Computed values

| formula | symmetry | case | method | remark | result | experimental value |
|---|---|---|---|---|---|---|
| hexagonal VCu3 | P6_3/mmc | cell parameters taken from VPd3 | GGA-PBEsol | - | net magnetization 0.6 Bohr magnetons per atom | - |
| orthorhombic Na3BrI2 | Imm2 | - | PET-OMAD-S (machine-learned potential) | without LO-TO splitting | highest phonon wavenumber at q = 0 (without LO–TO splitting) 168 cm^-1 | - |
| Ba8Cu3Ag3Zn2 | P1 | - | LDA | doubtful: it includes the strain energy of another functional's geometry | ΔH_f 0.0 eV/atom | - |
| KBaTeF | P4/nmm | - | PET-MAD-S 1.6+D3(BJ) (machine-learned potential) | - | min. optical phonon freq. at Γ (imag. as negative) 55.02 cm^-1 | - |
| tetragonal CoNi3 | I4/mmm | - | r²SCAN+rVV10 | - | density of states N(E) averaged over approximately E_F ± 0.2 eV 0.968 states/eV per atom; degree of spin polarisation around E_F -71.54 %; max. atomic spin moment m_s 1.976 Bohr magnetons | CoNi3 (alloy, Fm-3m): ordered moment 1.9 μB (for Co, neutron diffuse scattering) |
| Ca2PdAu3In2 | P3m1 | - | GGA-PBEsol | without LO-TO splitting | highest phonon wavenumber at q = 0 (without LO–TO splitting) 207 cm^-1 | - |
| tetragonal LaIr2Al2 | I4/mmm | - | HSE | - | min. optical phonon freq. at Γ (imag. as negative) 99.88 cm^-1 | - |
| CdGeO3 | R-3c | - | HSE | doubtful: it includes the strain energy of another functional's geometry | ΔH_f -1.4 eV/atom | - |
| tetragonal WRu5Si4 | P4/mmm | - | SevenNet-0 (machine-learned potential) | - | C44 49.00 GPa; Poisson's ratio ν_H in the Hill approximation 0.405; longitudinal sound velocity v_l (polycrystalline) 5.901 km/s; isotropic aggregate V_S 2.362 km/s; Debye temperature from elastic constants 336.6 K | - |
| orthorhombic HfO3 | Cmcm | +1% biaxial strain parallel to (010), zero out-of-plane strain | MS0 | doubtful | hole effective mass (harmonic mean over directions) 3.556 m₀ | - |
| ZrTeSe | P1 | P1 order with 54% unlike pairs | GGA-PBEsol | - | calculated energy gap 0.0 eV | - |
| BeZnSi2As4 | C2 | - | HSEsol | doubtful: it includes the strain energy of another functional's geometry | ΔE relative to the I-4 configuration 0.384 meV per atom | - |